First-principles data

- Ti3Mn2Pd in P4/mmm: SevenNet-0 (machine-learned potential) formation energy -0.47 eV/atom
- Hf2TiSe4Te2 in P3m1, +6.75% shear strain between [11-20] and [0001]: r²SCAN+D3(BJ)-ATM+SOC calculated band gap 0.00 eV
- zinc blende ZnS, +4.5% shear strain between [110] and [001]: HISS calculated smallest direct gap 3.772 eV, energy relative to the unstrained cell 6.481 meV/atom, shear stress 2.359 GPa [experiment: unstrained ZnS (β, F-43m): band gap = 3.6 eV (0 K)]
- ScAlN2 in Cm, on the lattice of ScGaN2: r²SCAN (remark: without LO-TO splitting) highest zone-center phonon 710 cm-1
- CrMn2Pd in Fm-3m: LDA (remark: doubtful) magnetic moment 1.04 μB/atom
- MgIrCu2 in P4/mmm: WC volume 13.2 Å³/atom
- InAlS2 in C2/c: SG4 formation energy -0.72 eV/atom
- HgZn7S6Te2 in P3m1: EV93 electron effective mass 0.21 m_e
- AuNi in Pm-3m: r²SCAN density of states within about 0.2 eV of the Fermi level 1.245 states/eV per atom, mean Fermi velocity 2.792 10⁵ m/s
- Zn2Ge2P2SbAs in P1, +2.4% biaxial strain in the (001) plane: HSE calculated smallest direct gap 0.970 eV, energy relative to the unstrained cell 8.682 meV/atom, mean in-plane stress, positive in tension 2.469 GPa
- In4As2PSb in I-4, -1% biaxial strain in the (001) plane: sX-LDA calculated band gap 0.29 eV
- Sn3GeS2Se6 in P3m1, +2.4% uniaxial strain along [1-100]: r²SCAN+D3(BJ) lattice constant c 24.34 Å, density 5.379 g/cm³, mean distance to the nearest neighbour 2.628 Å, shortest distance from Sn to its first shell of neighbours 2.590 Å, longest distance from Sn to its first shell of neighbours 2.715 Å, mean transverse strain -0.667 %
- InVO4-V, +1.5% biaxial strain in the (001) plane: r²SCAN (remark: without LO-TO splitting) highest zone-center phonon 810 cm-1 [experiment: unstrained InVO4 (Cmcm): highest zone-centre phonon = 918 cm⁻¹ (Raman)]
- MoPd6Zn in P4/mmm: r²SCAN+rVV10 volume 14.5 Å³/atom
- NaLi2Ta3O6 in Cm: r²SCAN+rVV10 hole mass (harmonic mean over directions) 0.719 m_e
- InBiS in C2/m: rVV10 volume 30.6 Å³/atom